vanadium chromium boride VCrB<sub>2</sub> (#12), superlattice with a 2 + 2 repeat by r²SCAN → mean separation ⟨d⟩ between chromium and its 7 closest neighbors 2.208 angstrom, mean separation ⟨d⟩ between vanadium and its 7 closest neighbors 2.220 angstrom
TaPtSe3Te (P3m1) by HSE06+D3(BJ) (remark: doubtful: it includes the strain energy of another functional's geometry) → heat of formation -0.5 eV atom⁻¹
intermetallic Co<sub>2</sub>CuSn (#38) by vdW-DF-cx → DOS within ~0.4 eV of E<sub>F</sub> 1.187 states/eV per atom, spin polarization near E<sub>F</sub> -36.19 %, maximum atom-resolved spin moment 0.984 μB
CrFeIr6 (Pmma), 2 + 2 superlattice by PBEsol+DMFT (remark: not the ground state) → maximum dynamically screened moment of a d shell in the paramagnetic state 1.368 μB, maximum instantaneous local moment of a d shell 2.219 μB, quasiparticle mass enhancement 1.661
Am<sub>2</sub>O<sub>2</sub>BrCl (#99), superlattice with a 1 + 1 repeat by PBEsol → mass density 9.614 g/cm³, average nearest-neighbor distance 2.562 angstrom, unit-cell parameter a 3.931 angstrom, lattice parameter c 7.082 angstrom, mean separation ⟨d⟩ between chlorine and its 13 closest neighbors 3.221 angstrom, mean separation ⟨d⟩ between bromine and its 13 closest neighbors 3.282 angstrom
Cs<sub>2</sub>BiSbTe<sub>4</sub> (#6), superlattice with a 2 + 2 repeat by r²SCAN → reciprocal of the direction-averaged inverse hole effective mass 1.323 m₀
hafnium vanadium selenide HfVSe<sub>4</sub> (#164) by r2SCAN+rVV10 (remark: doubtful: it includes the strain energy of another functional's geometry) → heat of formation -1.1 eV atom⁻¹
SrPbH<sub>2</sub>O<sub>2</sub>ClBr (#156), superlattice with a 2 + 2 repeat by LDA → volume per atom 18 A^3/atom
intermetallic ScTiAu<sub>2</sub> (#10), superlattice with a 2 + 2 repeat by SevenNet-l3i5 (machine-learned potential) → heat of formation -0.6 eV atom⁻¹
ordered HgSe<sub>0.5</sub>S<sub>0.5</sub> (#115), superlattice with a 1 + 1 repeat by LDA → volume per atom 26 A^3/atom
B2 CoFe by RPA@PBEsol (remark: doubtful: it includes the strain energy of another functional's geometry) → heat of formation -0.1 eV atom⁻¹
LaLuO3 (P2/c), 2 + 2 superlattice by DD-r2SCANH+SOC → computed energy gap 6.2 eV; vs experimental value: LaLuO3 (Pnma): optical gap = 5.6 eV (at an unstated temperature, on a single crystal)
NaLiTi2S4 (P2/m), 1 + 1 superlattice by HISS → computed energy gap 0.0 eV
La2VWN4 (P4/mmm), 1 + 1 superlattice by r2SCAN+rVV10 (remark: doubtful: it includes the strain energy of another functional's geometry) → heat of formation -1.4 eV atom⁻¹
ordered ZnSe<sub>0.5</sub>S<sub>0.5</sub> (#115), superlattice with a 4 + 4 repeat by PBEsol → volume per atom 21 A^3/atom
PdPt<sub>2</sub>NiSiGe (#156), superlattice with a 1 + 1 repeat by MACE-MPA-0 (machine-learned potential) → G<sub>VRH</sub> 44.61 GPa, Young's modulus (Voigt–Reuss–Hill average) 121.9 GPa, c<sub>11</sub> 237.8 GPa, c<sub>12</sub> 151.8 GPa, c<sub>13</sub> 125.8 GPa, c<sub>33</sub> 153.0 GPa